First-principles data

SrIn2O4 (Pnma) by optB88-vdW -> volume 14 Å³ per atom [experimental value: volume 13.10 Å³/atom (diffraction)]
Sc5Ge3 (P6_3/mcm) by vdW-DF-cx -> volume 20 Å³ per atom
Cs2CdGe3S8 (P2_12_12_1) by GGA-PBEsol -> volume 29 Å³ per atom [experimental value: volume 28.32 Å³/atom (293 K, diffraction)]
L12 YPd3 (Pm-3m) by r2SCAN+D3 -> volume 17 Å³ per atom [experimental value: volume 16.74 Å³/atom (diffraction)]
zinc blende ZnS (F-43m) by revTPSS -> volume 20 Å³ per atom [experimental value: volume 19.84 Å³/atom (diffraction)]
GdB6 (Pm-3m) by r2SCAN, at 300 K with vibrations -> volume 10 Å³ per atom [experimental value: volume 9.93 Å³/atom (diffraction)]
Mn15Si26 (I-42d) by PBE+D3 -> volume 12 Å³ per atom [experimental value: volume 12.18 Å³/atom (diffraction)]
ZnSb2O6 (P4_2/mnm) by optB86b-vdW -> volume 12 Å³ per atom [experimental value: volume 11.19 Å³/atom (diffraction)]
Rh2Si (Pnma) by RPBE -> volume 14 Å³ per atom
Pd2Al (Pnma) by r2SCANh -> volume 14 Å³ per atom
La3CuGeSe7 (P6_3) by BEEF-vdW -> volume 27 Å³ per atom [experimental value: volume 25.46 Å³/atom (diffraction)]
full-Heusler Co2TiSi by GGA-PBE -> volume 12 Å³ per atom
half-Heusler MnPtSn (F-43m) by r2SCAN0 -> volume 20 Å³ per atom [experimental value: volume 20.47 Å³/atom (diffraction)]
CoGa3 (P4_2/mnm) by r2SCAN-L -> volume 15 Å³ per atom [experimental value: volume 15.60 Å³/atom (diffraction)]
MnPSe3 (R-3) by rVV10 -> volume 24 Å³ per atom
ferrosilite (FeSiO3) (Pbca) by LDA (remark: it relaxed far from the starting structure) -> volume 11 Å³ per atom [experimental value: volume 10.94 Å³/atom (297 K, diffraction)]
LaPO4 (P21/c) by PBE+D3 -> volume 13 Å³ per atom [experimental value: volume 12.74 Å³/atom (diffraction)]
double perovskite Cs2TlAgBr6 by vdW-DF-cx -> volume 34 Å³ per atom
AlCl3 (C2/m) by PET-MAD (a learned potential that was trained on r2SCAN), at its own relaxed structure and not DFT's -> volume 23 Å³ per atom [experimental value: volume 22.09 Å³/atom (diffraction)]
antifluorite K2Te by r²SCAN -> volume 46 Å³ per atom [experimental value: volume 45.15 Å³/atom (diffraction)]
Mg3Al2Si3O12 (Ia-3d) by HSE -> volume 9 Å³ per atom [experimental value: volume 9.39 Å³/atom (diffraction)]
Ni3Ti-type TiPd3 by GGA-PBE -> volume 15 Å³ per atom [experimental value: TiPd3 (Pm-3m): volume 13.94 Å³/atom (diffraction)]
rock salt YbS by RPBE -> volume 23 Å³ per atom [experimental value: volume 22.87 Å³/atom (diffraction)]
AlB2-type HfB2 (P6/mmm) by PBEsol, at 300 K with vibrations, on the crystal relaxed again in that -> volume 10 Å³ per atom [experimental value: volume 9.90 Å³/atom (diffraction)]
bixbyite Sc2O3 by GGA-PBE -> volume 12 Å³ per atom [experimental value: volume 11.80 Å³/atom (diffraction)]
sillenite Bi12SiO20 by optB88-vdW -> volume 16 Å³ per atom [experimental value: volume 15.63 Å³/atom (diffraction)]
rock salt KBr by B3LYP -> volume 38 Å³ per atom [experimental value: volume 35.94 Å³/atom (diffraction)]
tetragonal NaBH4 (P4_2/nmc) by r2SCAN+D4 -> volume 9 Å³ per atom
orthorhombic perovskite LaGaO3 by r²SCAN -> volume 12 Å³ per atom [experimental value: volume 11.78 Å³/atom (diffraction)]
C15 LaPt2 by MS2 -> volume 19 Å³ per atom [experimental value: volume 19.43 Å³/atom (diffraction)]
NaYbS2 (R-3m) by r2SCAN+rVV10 -> volume 22 Å³ per atom [experimental value: volume 22.07 Å³/atom (diffraction)]
magnesiochromite (MgCr2O4) by LDA -> volume 10 Å³ per atom [experimental value: volume 10.33 Å³/atom (diffraction)]